{"formula": "Ta2NiS6", "sg": "P-31m", "xc": "r2SCAN+rVV10", "volume per atom [Å3/atom]": 20}
{"formula": "GaGeHgI", "sg": "Pmma, No. 51", "case": "(001) facet", "xc": "r2SCAN+rVV10", "E_surf [J m-2]": 0.1}
{"formula": "Li2PbO2", "sg": "P-1", "case": "(010) surface", "xc": "DFT-r2SCAN", "E_surf [J m-2]": 0.3}
{"formula": "MgO4W", "sg": "C2, No. 5", "xc": "DFT-PBEsol", "volume per atom [Å3/atom]": 12, "experiment": "MgO4W (P2/c): volume 11.00 Å³/atom (diffraction)"}
{"formula": "BrKO16Sr7TeV4", "sg": "P1, No. 1", "case": "(001) facet", "xc": "DFT-r2SCAN", "E_surf [J m-2]": 0.1}
{"formula": "FeLiNbSi", "sg": "F-43m, No. 216", "xc": "DFT-r2SCAN", "K0 [GPa]": 186}
{"formula": "Sr2MgCdAs2Se", "sg": "P2/m", "xc": "DFT-HSE06", "theoretical energy band gap [eV]": 1.9}
{"formula": "C4LiNa3O8", "sg": "P-1, No. 2", "xc": "DFT-HSE06", "theoretical smallest direct gap [eV]": 4.86}
{"formula": "C2Ca-II", "sg": "C2/c, No. 15", "xc": "DFT-r2SCAN", "volume per atom [Å3/atom]": 16, "experiment": "C2Ca (P-1): volume 16.32 Å³/atom (diffraction)"}
{"formula": "B4C4Nb4Ta3", "sg": "Immm, No. 71", "case": "(001) facet", "xc": "RPBE", "remark": "on (001), O next to Nb, H to C", "E_ads(dissociated H2O, adjacent fragments, RPBE) [eV]": 0.14}
{"formula": "GeO12P3Sb", "sg": "R-3, No. 148", "xc": "DFT-HSE06", "theoretical smallest direct gap [eV]": 5.42}
{"formula": "Cd4SeS3", "sg": "R-3m", "xc": "DFT-r2SCAN", "net magnetic moment μ [Bohr magnetons per atom]": 0.0}